Computed values

compound & space group & case & functional & remark & calculated energy gap [eV] & experimental value \\
\hline
BaCaGa & No. 129 & (101) face, 8.6-Å-thick slab & DFT-PBEsol & - & 0.00 & - \\
IrPt8 & I4/mmm & (100) surface, 8.3 Å film & r2SCAN+SOC & - & 0.00 & - \\
HfNbTi3C5 & No. 107 & - & DFT-HSE06 & - & 0.00 & - \\
FeRh4Si2 & R-3m & (10-11) surface, 10.4 Å film & DFT-r2SCAN & - & 0.00 & - \\
HfTaW2Si2 & Fmm2 & - & HISS & - & 0.00 & - \\
MgYHgTl & No. 216 & - & DFT-HSE06 & - & 0.00 & - \\
half-Heusler NaCdAs & - & (110) face, 18.4-Å-thick slab & DFT-PBEsol & doubtful: the gap is so narrow that the bands may be crossed or inverted & 0.03 & - \\
NiSi (nickel monosilicide) & No. 59 & - & DFT-HSE06 & - & 0.00 & NiSi (Pnma): band gap = 0 eV (a metal, no gap) \\
SnTe3 & No. 129 & (100) face, 4.4-Å-thick slab & DFT-r2SCAN & - & 0.00 & - \\
Ti3Nb2Ru5 & No. 123 & (101) face, 6.0-Å-thick slab & DFT-PBEsol & - & 0.00 & - \\
Ir3Co & No. 139 & (100) face, 7.5-Å-thick slab & DFT-HSE06 & - & 0.00 & - \\
LaYRuPd & F-43m & (110) surface, 9.9 Å film & vdW-DF3-opt1 & - & 0.00 & - \\
Zr2TiN2 & C2/m & (010) surface, 6.9 Å film & DFT-HSE06 & - & 0.00 & - \\
K2VBr6 & - & (111) film, about 12 Å thick (on the ordered crystal's own axes), with Ag for the outermost K & DFT-r2SCAN & doubtful: differences from other cells or methods may come from unequal k-meshes, smearings or other settings & 0.00 & - \\
Ga4GeSb2Te & No. 121 & (100) face, 15.1-Å-thick slab & DFT-HSE06 & - & 0.77 & - \\
HfVO4 & No. 13 & (010) face, 10.2-Å-thick slab & DFT-HSE06 & - & 2.11 & - \\
CdHg4Se2Te3 & No. 8 & - & DFT-HSE06 & - & 0.00 & - \\
NaO (disodium peroxide) & No. 64 & (110) face, 4.3-Å-thick slab & DFT-HSE06 & - & 3.05 & - \\
CoCrO4 (cobalt(II) chromate) & No. 63 & (110) face, 13.4-Å-thick slab & HSE12s & - & 2.76 & - \\
MgZn3O4 & - & (100)-oriented film, ≈11-Å-thick layer & DFT-HSE06 & - & 2.77 & - \\
BaIrGa2 & No. 166 & - & DFT-HSE06 & - & 0.00 & - \\
Mg4NbSbAs6 & No. 8 & - & DFT-r2SCAN & - & 0.23 & - \\
MgCuSiO4 & No. 74 & - & DFT-HSE06 & - & 2.87 & - \\
Sc2IrAg & No. 225 & (110) face, 9.3-Å-thick slab & HSE12s+SOC & - & 0.00 & - \\
OsAl2 & No. 139 & (001) face, 16.6-Å-thick slab & DFT-HSE06 & - & 0.00 & - \\
Mg2SeTe & P4/mmm & (110) surface, 8.6 Å film & DFT (LDA) & - & 0.98 & - \\
TiNbGe & P4/nmm & (100) surface, 10.8 Å film & DFT-HSE06 & - & 0.00 & - \\
TiSiNbGe3 & No. 5 & - & rev-vdW-DF2 & - & 0.00 & - \\
Ir4Al & - & (100)-oriented film, approximately 9 Å thick, {310} in cubic notation, with platinum replacing the outermost iridium & HSE12s & - & 0.00 & - \\
VGeSb & No. 129 & - & TASK & - & 0.00 & - \\
RhPt & I41/amd & (110) surface, 5.4 Å film & rev-vdW-DF2 & - & 0.00 & - \\
Pt2GeSi & No. 26 & - & DFT-HSE06 & - & 0.00 & - \\